Compound	Symmetry	Case	Functional	Volume [Å3/atom]	measured
cubic iron platinum phosphide FePtP<sub>6</sub>	Pn-3, #201	-	r2SCAN	15.4	-
breithauptite (NiSb)	P6<sub>3</sub>/mmc, #194	-	r2SCAN	17.1	volume 17.22 Å³/atom (diffraction)
rhombohedral lanthanum uranium selenide LaUSe<sub>2</sub>	R-3m, #166	-	r2SCAN	27.2	-
hexagonal calcium nickel boride CaNi<sub>3</sub>B<sub>2</sub>	P6/mmm, #191	-	r2SCAN	10.9	-
PbO	P4/nmm	-	r2SCAN	21.2	volume 19.88 Å³/atom (300 K, diffraction)
Ag5Cd3MnAlGe2Te6Se6	P1	-	r2SCAN+rVV10	28.5	-
trigonal aluminum vanadium nitride Al<sub>38</sub>VN<sub>39</sub>	P31m, #157	-	r2SCAN	10.5	-
SiAsS	Pnna	-	HSE06+D3	21.6	-
triclinic La<sub>2</sub>HfTaO<sub>7</sub>F	P-1, #2	-	HSE06	14.0	-
Na2ZnSiO4	Pc	-	r2SCAN+rVV10	12.3	volume 12.51 Å³/atom (diffraction)
KTi3N4	R-3m, no. 166	-	PBEsol	10.9	-
tetragonal cobalt gallium nitride Co<sub>6</sub>Ga<sub>2</sub>N	I4/mmm, #139	-	r2SCAN	10.6	-
Mg3Ni7B2	R-3m	-	r2SCAN	11.6	-
trigonal cesium lanthanum palladium telluride CsLa<sub>3</sub>Pd<sub>2</sub>Te<sub>3</sub>	P-3m1, #164	-	r2SCAN+rVV10	33.7	-
ZnIn2SiAs4	I-4	-	r2SCAN	24.7	-
monoclinic Cu<sub>15</sub>Al<sub>15</sub>TeS<sub>29</sub>	Pm, #6	nonmagnetic calculation	r2SCAN	18.6	-
cubic intermetallic MgIr<sub>8</sub>Ga<sub>7</sub>	Pm-3m, #221	-	r2SCAN	13.9	-
orthorhombic CaTa<sub>8</sub>O<sub>18</sub>F<sub>6</sub>	Pmmm, #47	-	r2SCAN	14.2	-
cubic OsTeSe	P2<sub>1</sub>3, #198	-	r2SCAN+rVV10	19.9	-
monoclinic CuPd(HCO<sub>3</sub>)(NO<sub>3</sub>)<sub>3</sub>	P2<sub>1</sub>, #4	-	r2SCAN+U+rVV10	12.2	-
tetragonal BiMgSbO<sub>6</sub>	P-42<sub>1</sub>m, #113	-	r2SCAN+rVV10	11.8	-
tetragonal sodium praseodymium telluride NaPrTe<sub>2</sub>	I4/mcm, #140	-	r2SCAN+rVV10	29.3	NaPrTe2 (Fd-3m): volume 33.19 Å³/atom (diffraction)
Y2Se3	C2/m	-	r2SCAN+rVV10	28.4	-
K2MgAuAs	P63/mmc	-	r2SCAN	31.9	-
La4CoNi3Al4	Pmc21	-	r2SCAN+rVV10	19.6	-
Re7CN2	P-6m2	-	PBEsol	11.6	-
tetragonal intermetallic Ta<sub>2</sub>NbW<sub>6</sub>Os	P4/mmm, #123	-	r2SCAN	16.3	-
orthorhombic intermetallic Ta<sub>2</sub>Co<sub>5</sub>Ni	Amm2, #38	-	r2SCAN	11.8	-
triclinic potassium silver lead iodide K<sub>5</sub>AgPb<sub>3</sub>I<sub>12</sub>	P1, #1	-	HSEsol	45.7	-
tetragonal BaY<sub>2</sub>AlO<sub>4</sub>N	I4/mcm, #140	-	PBE0	13.6	-
monoclinic sodium tungsten oxide Na<sub>2</sub>W<sub>2</sub>O<sub>7</sub>	P2<sub>1</sub>/c, #14	-	r2SCAN	13.3	Na2W2O7 (Cmce): volume 14.36 Å³/atom (diffraction)
triclinic sodium nickel oxide Na<sub>4</sub>Ni<sub>7</sub>O<sub>16</sub>	P-1, #2	-	r2SCAN+U	10.9	-